| Compound | Space group | Functional | Result | expt. |
|---|---|---|---|---|
| tetragonal caesium superoxide | I4/mmm | DFT-r2SCAN | a 4.412 Å; unit-cell edge length c 7.426 Å | a = 4.469, c = 7.324 Å (295 K, synchrotron X-ray powder diffraction) |
| ScSI | Pmmn | r2SCAN+rVV10 | a 3.901 Å; unit-cell edge length b 5.070 Å; unit-cell edge length c 8.939 Å | - |
| sylvanite AgAuTe4 | - | DFT-PBEsol | a 8.845 Å; unit-cell edge length b 4.356 Å; unit-cell edge length c 10.118 Å; unit-cell angle β 124.33 deg | b = 4.478 Å (X-ray structure refinement, on the paper's own axes) |
| 6H-Ba3ZnSb2O9 | - | HSEsol | a 5.800 Å; unit-cell edge length c 14.353 Å | a = 5.857 Å (6-layer polytype, 295 K, powder X-ray diffraction) |
| xenotime terbium(III) phosphate | - | rev-vdW-DF2 | a 6.934 Å; unit-cell edge length c 6.070 Å | a = 6.94, c = 6.068 Å (tetragonal) |
| fluorite ceric oxide | - | optB88-vdW | a 5.464 Å | a = 5.412 Å (fluorite, powder, calcined at 900 °C, XRD) |
| perovskite samarium orthochromite | - | revTPSS | a 5.531 Å; unit-cell edge length b 7.639 Å; unit-cell edge length c 5.337 Å | a = 5.488, b = 7.626, c = 5.354 Å (powder, X-ray diffraction, on the paper's own axes) |
| caesium silver antimony chloride double perovskite | - | r2SCAN0 | a 10.699 Å | a = 10.713 Å (powder X-ray diffraction) |